r²SCAN gives Hg2As3Br [C2/c] a lattice parameter a of 8.189 angstrom, a cell length b of 9.364 angstrom, a unit-cell edge length c of 8.263 angstrom, a mass per unit volume of 7.483 g cm⁻³, a nearest-neighbor distance averaged over all atoms of 2.600 angstrom and a conventional unit cell angle β of 98.60 degrees. Experimentally, it has a = 8.091, b = 9.3, c = 8.108 Å (on the paper's own axes).
r²SCAN gives Ni₄PdCoPt₂Si₄ [I4mm] an E_form of -0.57 eV per atom.
EAM (force field) predicts that the (112̄0) CuNi₂Co surface [R3̄m] (3.7 Å thick) has a surface formation energy of 2.04 J m⁻².
LDA gives the (110) Heusler InNi₂Mg surface (6.5 Å thick) a surface formation energy of 1.64 J m⁻².
r²SCAN+D3(BJ) predicts that a 2D sheet of TlLaI [P3̄m1] (1L) has an IP of 4.13 eV.
rVV10 predicts that ReMo₃S₄Se₄ [Pmm2] has a density of states N(E) averaged over approximately E_F ± 0.4 eV of 0.250 states/eV per atom.
r²SCAN+rVV10 gives a sheet of 1T-Ta2CS2 [P-3m1] (2 layers) a cleaving energy of 0.38 J m⁻².
r²SCAN+D3(BJ) predicts that RhNbSe2Te2 [Pm] has a volume of 24.0 Å3/atom.
GGA-PBEsol gives Fe3CoAl4 [P4/mmm] a density of states N(E) averaged over approximately E_F ± 0.4 eV of 0.947 states/eV per atom and a maximum atom-resolved spin moment of 0.740 μB.
SOGGA gives ordered LuSe₀.₅S₀.₅ [P4/mmm] a volume of 19.9 Å3/atom.
PET-OMAD-S (machine-learned potential) predicts that ordered Ba₀.₅Sr₀.₅Al [Cmcm] has a volume of 39.0 Å3/atom.
r²SCAN predicts that Zn at the Au position (Zn(Au)) in Au₂Pd₉Cr [P4/mmm] (1 out of 4) (remark: not the ground state; doubtful) has a ΔE_sub of -1.03 eV.
HSEsol gives Zr₅N₅O₂ [C2/m] a density of states N(E) averaged over approximately E_F ± 0.4 eV of 0.082 states/eV per atom.
HISS gives V₂Ti₅C₃ [R3̄m] a density of states N(E) averaged over approximately E_F ± 0.4 eV of 0.446 states/eV per atom.
HSE predicts that Pt at the Fe position (Pt(Fe)) in L12 Pd₃Fe [Pm3̄m] (1 out of 8) has a density of states N(E) averaged over approximately E_F ± 0.4 eV of 0.432 states/eV per atom, a spin polarization ratio near the Fermi energy of -40.95 %, a net spin magnetization integrated over the cell of 32.18 μB and a maximum atom-resolved spin moment of 3.823 μB.
B3PW91 predicts that O at the F position (O(F)) (3-fold site) in orthorhombic MnKF₃ [Pnma] (x_O = 8.33%) (remark: not the ground state) has a theoretical largest gap near E_F of 1.691 eV, a theoretical gap between the highest occupied and lowest unoccupied levels of 1.586 eV, a net spin magnetization integrated over the cell of 19 μB and a maximum atom-resolved spin moment of 4.631 μB.
PET-MAD-S 1.6 (machine-learned potential) gives TaTiSi [P4/nmm] an elastic stiffness coefficient c44 of 79.48 GPa and a Hill-averaged Poisson ratio of 0.301.
r²SCAN predicts that the (112̄0) Ti₄GeC₂Bi surface [P6̄m2] (4.7 Å thick) has an electron work function of 3.79 eV.
r²SCAN gives the (110) NbGaO₄ surface [I4₁md] (4.6 Å thick) a surface formation energy of 0.91 J m⁻².
optPBE-vdW predicts that the (001) surface of IrPTe [P21/c] (6.0 Å film) has an electron work function of 4.93 eV.
GGA-PBEsol gives CoFe₂Si [I4/mmm] a volume of 10.5 Å3/atom.
r²SCAN predicts that Pt at the P position (Pt(P)) in chalcopyrite-type CuPN₂ (x_Pt = 25%) (remark: doubtful: the cells may be in different spin or electronic states, so their differences needn't come from the stated change) has a theoretical largest gap near E_F of 1.316 eV and a theoretical gap between the highest occupied and lowest unoccupied levels of 0.000 eV.
r²SCAN+rVV10 predicts that P at the S position (P(S)) in Ag₄TeO₄S [P2₁3] (1 out of 4) has a theoretical largest gap near E_F of 1.211 eV and a theoretical gap between the highest occupied and lowest unoccupied levels of 0.000 eV.
vdW-DF-C09 gives a neutral Ga-on-P antisite (site 3 of 3) in Ga2Al2NP3 [P1] (32-atom cell, from the pure elements) (remark: doubtful: it includes the strain energy of another functional's geometry) a defect formation enthalpy ΔH_f of 2.70 eV.
r²SCAN gives VMg₅O₆ [C2/m] an E_form of -2.83 eV per atom.
GW (G0W0 from r²SCAN) gives CaWO4 [C2/c] a theoretical largest gap near E_F of 6.337 eV and a theoretical gap between the highest occupied and lowest unoccupied levels of 6.337 eV.
N12-SX predicts that the (001) IrSbTe surface [P2₁3] (12.8 Å thick) has an electron affinity χ of 4.07 eV.
r²SCAN predicts that the (0001) surface of TaAlSi [P3212] (9.0 Å film) has a surface formation energy of 2.13 J m⁻².
BEEF-vdW predicts that the (100) surface of FePd6Zn5 [C2/m] (6.5 Å film) has a magnetization M of 0.29 μ_B/atom.
LDA predicts that a 2D sheet of 1T-CrTe₂ (2L) has an electron work function of 5.27 eV.
GGA-PBEsol predicts that the (112̄0) delafossite CuSmO₂ surface (3.6 Å thick) has a spin polarization ratio near the Fermi energy of 100 % and a maximum atom-resolved spin moment of 5.088 μB.
GGA-PBEsol predicts that a neutral Ca vacancy defect (v(Ca)) in Al₃Cu₇Ca₂ [P2/m] (vs. pure elements, 24 atoms/cell) has a defect formation enthalpy ΔH_f of 3.09 eV.